PBEsol+DMFT run on AsC₂SeV₄ (P6̄m2, no. 187), using the Ti₄C₂AsSe cell parameters finished: theoretical band gap = 0.00 eV
HSE12 run on BaAg2VS4 (I222) finished: net magnetic moment = 0.12 μB/atom
BEEF-vdW run on Ba₂CdGa₂O₆ (barium cadmium gallium oxide) (C2/m, no. 12) (remark: doubtful) finished: hole mass (harmonic mean over directions) = 1.481 m_e
RPA@r2SCAN run on CCsP (R3m, no. 160) finished: formation energy = 0.30 eV/atom
optB88-vdW run on Ge₄Pb₃Si (Amm2, no. 38), using the Sn₃SiGe₄ cell parameters finished: density of states within about 0.2 eV of the Fermi level = 0.169 states/eV per atom
HSE06 run on Cs2B2ZrO6 (R-3m) finished: volume = 16.7 Å³/atom
PBEsol run on PtAl4Ga (P4/mmm) finished: lowest optical phonon at the zone centre (negative if imaginary) = 110.6 cm⁻¹
r²SCAN run on CaIn₂P₂ (calcium indium phosphide) (R3̄m, no. 166) finished: shear modulus (Hill average) = 39.12 GPa, Young's modulus (Hill average) = 96.48 GPa, elastic constant C11 = 121.8 GPa, elastic constant C12 = 29.19 GPa, elastic constant C13 = 31.73 GPa
vdW-DF3-opt1 run on Cs₄AgI₃ (cesium silver iodide) (Cmmm, no. 65) finished: volume = 53.8 Å³/atom
r2SCAN+D3(BJ) run on Cl (P2₁/c, no. 14), at 1.5 GPa finished: lattice constant a = 3.736 Å, lattice constant b = 3.860 Å, lattice constant c = 7.450 Å, density = 2.424 g/cm³, mean distance to the nearest neighbour = 2.017 Å, shortest distance from Cl to its first shell of neighbours = 2.017 Å; vs observed: Cl2 (solid, Cmce) at ambient pressure: density = 2030 kg/m³ (solid at low temperature)
PBEsol run on LiSrSb (lithium strontium antimonide) (P4/nmm, no. 129) finished: formation energy = -0.97 eV/atom
r²SCAN run on FeGeK₂Te₄ (I4̄2m, no. 121), +1% [001] uniaxial strain, lateral dimensions fixed finished: mean distance to the nearest neighbour = 2.882 Å, shortest distance from Ge to its first shell of neighbours = 2.659 Å, longest distance from Ge to its first shell of neighbours = 2.659 Å
HSE06 run on Pt₂PdSi (platinum palladium silicide) (Fmmm, no. 69), using the Pt₂PdAl cell parameters finished: theoretical band gap = 0.00 eV
PBEsol run on LaFeF₆ (lanthanum iron fluoride) (Fm3̄m, no. 225) (remark: without LO-TO splitting) finished: highest zone-center phonon frequency = 594 cm-1
LDA run on MoP₂ (molybdenum phosphide) (C2/m, no. 12), at 3 GPa finished: volume = 14.0 Å³/atom
PBEsol run on Sc₂InAlN₄ (scandium indium aluminum nitride) (R3̄m, no. 166) finished: formation energy = -1.27 eV/atom
r²SCAN run on K2MgC2O6 (R-3m) (remark: without LO-TO splitting) finished: highest zone-center phonon frequency = 1446 cm-1
HSE06 run on VMoAs₂ (vanadium molybdenum arsenide) (P3̄m1, no. 164) finished: theoretical band gap = 0.00 eV
WC run on PtSSe (R-3m) (remark: doubtful: the gap is so narrow that the bands may be crossed or inverted) finished: theoretical smallest direct gap = 0.694 eV
PBEsol run on Be3Zn3S4Te2 (P3m1) finished: bulk modulus = 73 GPa
PBEsol run on FeB-type HfSi, biaxially strained by +1% in the (100) plane finished: volume = 16.9 Å³/atom; vs observed: unstrained HfSi (Pnma): volume = 16.97 Å³/atom (diffraction)
PBEsol run on intermetallic Ir₅Cu (P4/mmm, no. 123) finished: volume = 13.7 Å³/atom
WC run on AlAs₂Bi₂Ga₃ (Cmm2, no. 35) (remark: doubtful: it includes the strain energy of another functional's geometry) finished: formation energy = -0.09 eV/atom
HSE06 run on In2TiCl6 (C2/m) finished: theoretical band gap = 1.96 eV
LDA run on NaSe (sodium selenide) (P1̄, no. 2) finished: theoretical band gap = 0.71 eV
HSE06 run on CsRbSe (cesium rubidium selenide) (P4/nmm, no. 129), using the CsKSe cell parameters finished: mean distance to the nearest neighbour = 3.381 Å, mean distance from the Rb site to its 4 nearest neighbours = 3.354 Å
r²SCAN run on intermetallic MgIr₂Ga (P4/mmm, no. 123), biaxially strained by -1.5% in the (100) plane finished: theoretical band gap = 0.00 eV
rVV10 run on intermetallic RhPt (P4/mmm, no. 123) (remark: doubtful) finished: mean Fermi velocity = 3.568 10⁵ m/s
BLYP run on intermetallic NbPtCu (P6̄m2, no. 187) finished: volume = 15.7 Å³/atom
r²SCAN run on MgIn₅O₈ (magnesium indium oxide) (F4̄3m, no. 216) finished: density of states within about 0.4 eV of the Fermi level = 0.078 states/eV per atom, highest zone-centre vibration of the computed cell = 530.4 cm⁻¹
r²SCAN run on Hf₂TaNbC₄ (hafnium tantalum niobium carbide) (P2/m, no. 10) finished: density of states within about 0.2 eV of the Fermi level = 0.290 states/eV per atom
PBEsol run on MgZn2S3 (I-4m2), at 1 GPa (remark: without LO-TO splitting) finished: highest zone-center phonon frequency = 393 cm-1